First-principles data

trigonal WSeTe in #164, atomically thin sheet, 3 layers / PBE (remark: doubtful) / ionization potential (IP): 4.16 eV
trigonal LaYO3(11-20) surface in #156, 7.6 Å film / PBEsol / ionization potential (IP): 4.23 eV
rhombohedral BiSbTe3 in #160, atomically thin sheet, 2 layers / PBE+D3 (remark: doubtful) / ionization potential (IP): 4.70 eV
wurtzite AlSb(11-20) surface in #186, 6.5 Å film / PBE+D3 / ionization potential (IP): 5.05 eV [measured: AlSb (F-43m): ionisation energy = 5.2 eV]
M-YTaO4 in C2/c, (010) surface, 16.6 Å film / PBE / ionization potential (IP): 7.09 eV
hexagonal La2O3(0001) surface in #164, 12.4 Å film / PBE / ionization potential (IP): 5.56 eV
t-LaNbO4(001) surface, 8.6 Å film / optB88-vdW / ionization potential (IP): 6.83 eV
Al4P3N, sheet / LDA / ionization potential (IP): 5.35 eV
monoclinic Sn2S3Se in #6, atomically thin sheet, 2 layers / PBE+D3(BJ) / ionization potential (IP): 6.21 eV
t-Te(0001) surface, 11.9 Å film / PBEsol / ionization potential (IP): 5.47 eV [measured: Te (P3121): ionisation energy = 4.9 eV (sum of gap and electron affinity)]
clinopyroxene MgGeO3(001) surface, 10.3 Å film / PBE / ionization potential (IP): 6.62 eV
rhombohedral In2SeS in #160, atomically thin sheet, 2 layers / r2SCAN+D3(BJ) / ionization potential (IP): 6.08 eV
zinc-blende CdS(110) surface in #216, 10.3 Å film / WC / ionization potential (IP): 6.01 eV [measured: CdS (phase not stated): ionisation energy = 6.7 eV (single crystal, (110) face, 1x1 surface)]
wurtzite BeO in P63mc, (10-10) surface, 18.7 Å film / PBE / ionization potential (IP): 6.84 eV
Mo2Se3Te, atomically thin sheet / PBEsol (remark: doubtful) / ionization potential (IP): 4.97 eV
monoclinic As2Se3 in #12, atomically thin sheet, 2 layers / revTPSS / ionization potential (IP): 5.13 eV
trigonal In2AlNSb2(11-20) surface in #156, 8.3 Å film / PBEsol / ionization potential (IP): 4.77 eV
InN(10-10) surface, 9.2 Å film / r2SCAN+rVV10 / ionization potential (IP): 5.27 eV
rhombohedral LiMgH3(11-20) surface in #161, 9.9 Å film / HSE06 / ionization potential (IP): 6.10 eV
SnO2 in Pbca, (010) surface, 4.8 Å film / PBE+D3 / ionization potential (IP): 8.40 eV [measured: SnO2 (rutile, P42/mnm): ionisation energy = 8.5 eV]
rhombohedral GaAlSb2(11-20) surface in #160, 11.0 Å film / r2SCAN / ionization potential (IP): 4.90 eV
3C-SiC(110) surface in #216, 18.6 Å film, hydrogen-capped / rSCAN / ionization potential (IP): 5.31 eV
tetragonal Ga3AsSb2(100) surface in #119, 4.2 Å film / PBEsol+D3(BJ) / ionization potential (IP): 4.71 eV
zircon (ZrSiO4), (110) slab, 4.6 Å film / HSE06@PBE / ionization potential (IP): 9.03 eV
zinc-blende GaP in F-43m, (110) surface, 3.9 Å film / r2SCAN / ionization potential (IP): 5.89 eV [measured: ionisation energy = 5.95 eV ((110) face)]
GeSb2Se4, atomically thin sheet / r2SCAN+rVV10 (remark: doubtful) / ionization potential (IP): 4.92 eV
trigonal LaScTe3 in #156, atomically thin sheet, 1 layer / PBE+D3(BJ) (remark: doubtful) / ionization potential (IP): 4.95 eV
GaAl4As5 in I-4, (100) surface, 18.0 Å film / r2SCAN / ionization potential (IP): 5.17 eV
monoclinic AlCl3 in #12, atomically thin sheet, 4 layers / r2SCAN+D3(BJ) / ionization potential (IP): 8.14 eV
MoW2S6, sheet / PBEsol / ionization potential (IP): 5.82 eV
rhombohedral Ga2SeS in #160, atomically thin sheet, 3 layers / optB88-vdW (remark: doubtful) / ionization potential (IP): 6.05 eV
Sb2Se2Te in R-3m, sheet, 2 layers / PBE+D3 / ionization potential (IP): 5.22 eV